With r2SCAN+rVV10, we obtain for the (101) surface of GaSn2Br5 [I4/mcm] a surface energy of 0.21 J/m².

Calculations on Al6HgBa4O14 [I-42m] with DD-RSH-CAM with spin-orbit coupling yield a calculated band gap of 6.68 eV.

With r2SCAN, we obtain for Ag4AsSe4Cl [I-4] a formation energy of -0.23 eV per atom.

Calculations on Sn7PbO16 [P2] with r2SCAN+rVV10 yield a density of 7.47 g/cm³, an energy above competing phases of 16 meV/atom and a cohesive energy of 4.86 eV/atom.

With r2SCAN+rVV10, we obtain for the (100) surface of BaPt3Zn2 [Cmmm] a surface energy of 1.42 J/m².

With r2SCAN, we obtain for Ir3Ca5O12 [P-62m] a formation energy of -2.16 eV per atom.

Calculations on ZnSrOSe [Cmcm] with rev-vdW-DF2 yield a calculated least direct gap of 1.56 eV.

With r2SCAN, we obtain for Ga3S4 [P-3m1] a shear modulus of 16 GPa and a Young's modulus of 40 GPa.

With r2SCAN, we obtain for boron monoxide (BO) [Immm] a highest vibration at Γ, without the longitudinal shift of 1349 cm⁻¹, a scattering efficiency of the strongest Raman line above 50 cm⁻¹ of 56.0 10⁻⁹ per cm and steradian, a share of the strongest Raman line in the spectrum's area of 40 % and a scattering efficiency of all the Raman lines above 50 cm⁻¹, longitudinal ones aside of 141.1 10⁻⁹ per cm and steradian.

With r2SCAN, we obtain for Rh3HfB [Pm-3m] a formation energy of -0.82 eV per atom.

With r2SCAN, we obtain for Sn2AsTe [R-3m] a formation energy of -0.12 eV per atom.

With HSE06, we obtain for BeLiSb [R3m] a density-of-states mass of the electrons in HSE06 of 2.14 mₑ, a complexity factor of the electrons in HSE06 of 13.2, an electron mass in HSE06, in the lightest direction of 0.28 mₑ, an electron mass in HSE06, in the heaviest direction of 1.30 mₑ, a least vertical distance from the electrons' band to the next, near its edge, in HSE06 of 0.26 eV and an assured complexity factor of the electrons in HSE06 of 13.2.

Calculations on Fe9Ga2Ge3Te8 [P-6m2] (double counting: fixed, bands: r2scan, kelvin: 600, wavelength: 5000) with r2SCAN+DMFT at 600 K with no U on the anions and a fixed double counting, paramagnetic, from the conductivity under 0.5 eV yield a plasma energy of the conductivity under 0.5 eV by DMFT of 2.49 eV.

Calculations on LaSb2O [Pmn2_1] with r2SCAN yield a ratio of the second-greatest to the greatest of the three principal plasma energies of 0.95, a share of sunlight that a flat surface absorbs of 38 %, a transmittance of daylight through a film 10 nm thick of 30 %, a plasmonic quality −ε1/ε2 at 633 nm of 0.41, a reflectance at 633 nm of 67 % and a contrast of the reflectance between polarisations at 633 nm of 33 points.

With r2SCAN, static, by perturbation theory, we obtain for Be5La4B11O27F [P1] a largest static d for like polarisations of 2.50 pm/V and a powder-averaged static d of 1.49 pm/V.

Calculations on lead scandium antimonate (Pb2ScSbO6) [R3] with revTPSS yield a net magnetic moment of 0.00 μB per atom.

With r2SCAN+rVV10, we obtain for tetragonal silicon(IV) sulfide [I-42d] a formation energy of -0.75 eV per atom. When SiS2 (Ibam) is measured, the formation enthalpy is -250 kJ/mol (298 K, thermochemical tables).

Calculations on WTi4O11 [C2] with HSE06 yield a calculated least direct gap of 3.94 eV, a density of 4.54 g/cm³ and an energy above competing phases of 22 meV/atom.

With r2SCAN+U, we obtain for corundum-type cobalt sesquioxide (temperature: 300) a lattice thermal conductivity along c at 300 K by the Boltzmann equation in r2SCAN+U of 115.58 W/(m K).

Calculations on Ga2O3 [C2/c] with r2SCAN yield a density of 6.01 g/cm³ and a cohesive energy of 4.90 eV/atom. As measured, Ga2O3 (α (corundum type), R-3c) has a density of 6.4762 g/cm³ (297 K, X-ray density). As measured, Ga2O3 (β, monoclinic, C2/m) has a cohesive energy of 4.9031 eV per atom (0 K).

Calculations on MnFeB4 [Pmc21] (double counting: fixed, bands: r2scan, kelvin: 600, wavelength: 5000) with r2SCAN+DMFT at 600 K with a fixed double counting, paramagnetic, from the conductivity under 0.5 eV yield a plasma energy of the conductivity under 0.5 eV by DMFT of 2.86 eV.

Calculations on Al3ZnLa [I4mm] with r2SCAN yield a formation energy of -0.47 eV per atom.

With r2SCAN+U, we obtain for CuBiO2 [R-3m] a bulk modulus of 109 GPa.

With r2SCAN, we obtain for Sn2Cu3Si3P6 [I-43m] a volume of 18.0 Å³ per atom.